Computed values

According to DFT (r2SCAN), monoclinic Ca₂SnF₈ (C2/m, No. 12) (remark: without LO-TO splitting) has a top optical phonon of 626 cm⁻¹. At the DFT (LDA) level, rhombohedral ordered VSi₀.₇₅Ge₀.₂₅ (R3, No. 146) shows an energy of formation of -0.46 eV per atom. According to hybrid DFT (HSE06), cubic Pd₃Si (Pm3̄m, No. 221) has a lowest optical phonon at the zone centre (negative if imaginary) of -117.6 cm⁻¹. According to DFT (r2SCAN), hexagonal Ta₂Ru₂VN₅ (P6̄m2, No. 187) has a density of 11.16 g/cm³, a mean distance to the nearest neighbour of 2.101 Å, a lattice constant a of 2.905 Å, a lattice constant c of 13.95 Å and a mean distance from the Ru site to its 6 nearest neighbours of 2.247 Å. At the GFN1-xTB (tight binding) level, Al5NP3As (Imm2) shows a volume of 19.5 Å³ per atom. At the DFT (r2SCAN) level, orthorhombic GeO₂ (Pna2₁, No. 33) (-1% uniaxial strain along [100]) shows a lattice constant a of 5.095 Å, a lattice constant b of 7.140 Å, a lattice constant c of 5.054 Å, a density of 3.780 g/cm³ and a mean transverse strain of 0.187 %. In the lab, unstrained GeO2 (phase not stated) shows a density of 4.228 g/cm³ (298 K). At the rVV10 level, orthorhombic HgSnSe (Cmme, No. 67) (-2% biaxial strain in the (001) plane) shows a volume of 27.6 Å³ per atom. According to revM11, Mg3Ta2O8 (R-3m) has a calculated band gap of 11.82 eV. At the DFT (r2SCAN) level, orthorhombic Cu₂SiS₃ (Cmc2₁, No. 36) (-1% biaxial strain in the (001) plane) shows a volume of 17.2 Å³ per atom. At the DFT (r2SCAN) level, orthorhombic InAl₂NP₂ (Imm2, No. 44) (at 4 GPa) (remark: without LO-TO splitting) shows a top optical phonon of 752 cm⁻¹. According to SG4, CuScSe2 (I-42d) has an elastic constant C33 of 78.38 GPa, an elastic constant C44 of 4.45 GPa, a Poisson's ratio (Hill average) of 0.460, a longitudinal speed of sound in a polycrystal of 3.931 km/s, a transverse speed of sound in a polycrystal of 1.070 km/s and an elastic Debye temperature of 126.8 K. According to HSEsol, 2H-MoTe₂ (P6₃/mmc, No. 194) has a calculated band gap of 1.16 eV. Measurements on it find a band gap of 0.88 eV (2H, 300 K, infrared measurement at ambient conditions). At the DFT (r2SCAN) level, ScCuSi (P-62m) (on the lattice of ScRuSi) shows a density of states within about 0.2 eV of the Fermi level of 0.593 states/eV per atom. According to r2SCAN+D3(BJ), trigonal ordered Rb₀.₅Cs₀.₅CdAs (P3̄m1, No. 164) (remark: doubtful: it includes the strain energy of another functional's geometry) has an energy of formation of -0.51 eV per atom. At the hybrid DFT (HSE06) level, tetragonal Ti₅W₃ (P4/mmm, No. 123) shows a density of states within about 0.2 eV of the Fermi level of 0.793 states/eV per atom. At the vdW-DF-cx level, cubic RbAu (Fm3̄m, No. 225) shows a volume of 40.1 Å³ per atom. Experiment gives RbAu (Pm-3m) a volume of 34.64 Å³/atom (diffraction). At the r2SCAN+D3(BJ) level, monoclinic ordered Zr₀.₅Ti₀.₅Se₂ (P2/m, No. 10) shows a volume of 23.7 Å³ per atom. As measured, it has a volume of 23.13 Å³/atom (diffraction). According to DFT (PBEsol), rhombohedral ordered Hg₀.₂₅Zn₀.₇₅S₀.₅Te₀.₅ (R3m, No. 160) has an energy of formation of -0.43 eV per atom. According to DFT (PBEsol), trigonal ordered Sn₀.₂₅Si₀.₇₅ (P3m1, No. 156) (on the lattice of GeSi3) has a density of states within about 0.4 eV of the Fermi level of 0.130 states/eV per atom. According to hybrid DFT (HSE06), rhombohedral Rb₂K₂BeAsP (R3m, No. 160) (-1% uniaxial strain along [11-20]) has a calculated band gap of 1.49 eV. According to DFT (LDA), tetragonal Rh₂PdZn₃ (P4/mmm, No. 123) (-0.5% biaxial strain in the (100) plane) has a density of states within about 0.2 eV of the Fermi level of 0.421 states/eV per atom. At the GFN1-xTB (tight binding) level, trigonal Si₃Ge₂Sn (P3m1, No. 156) shows a bulk modulus of 72 GPa. At the HISS level, hexagonal Ni₃In₂Bi (P6/mmm, No. 191) (remark: without LO-TO splitting) shows a top optical phonon of 239 cm⁻¹. At the DFT (r2SCAN) level, rhombohedral ordered In₀.₂Ga₀.₈P₀.₆Sb₀.₄ (R3m, No. 160) (+3% biaxial strain in the (0001) plane, other dimensions held) shows a lowest optical phonon at the zone centre (negative if imaginary) of 40.39 cm⁻¹. At the AM05 level, orthorhombic SrCd₂GeSi (Fmm2, No. 42) shows a density of states within about 0.4 eV of the Fermi level of 0.332 states/eV per atom. According to DFT (PBEsol), rhombohedral La₂TeH₄ (R3̄m, No. 166) has an elastic constant C13 of 30.92 GPa, an elastic constant C33 of 129.1 GPa, an elastic constant C44 of 30.76 GPa, a Poisson's ratio (Hill average) of 0.250, a longitudinal speed of sound in a polycrystal of 4.508 km/s and a transverse speed of sound in a polycrystal of 2.602 km/s. At the HSE06+BSE level, monoclinic BaHfAs₂O₈ (C2/m, No. 12) (at 16 GPa) shows a binding energy of the lowest direct exciton of 0.742 eV, an energy of the lowest bright exciton of 4.972 eV and a refractive index at 589 nm with excitons of 1.968. At the BEEF-vdW level, ScSb3Se3Te3 (Pm) shows a hole mass (harmonic mean over directions) of 0.414 m_e. At the hybrid DFT (HSE06) level, orthorhombic MgIn₃Ga₂O₈ (Imm2, No. 44) shows a density of states within about 0.4 eV of the Fermi level of 0.083 states/eV per atom and an energy of mixing from MgGa5O8 and MgIn5O8 in the F-43m structure of 16.55 meV/atom. According to DFT (r2SCAN), Ti2In (Cmcm) (-1.5% biaxial strain in the (001) plane) (remark: without LO-TO splitting) has a top optical phonon of 289 cm⁻¹. At the hybrid DFT (HSE06) level, triclinic LaNiO₄ (P1̄, No. 2) (+2% uniaxial strain along [001]) (remark: doubtful) shows a calculated band gap of 2.22 eV. At the PET-OMAD-S (machine-learned potential) level, orthorhombic TiVC (Pmn2₁, No. 31) shows a lowest optical phonon at the zone centre (negative if imaginary) of 130.3 cm⁻¹.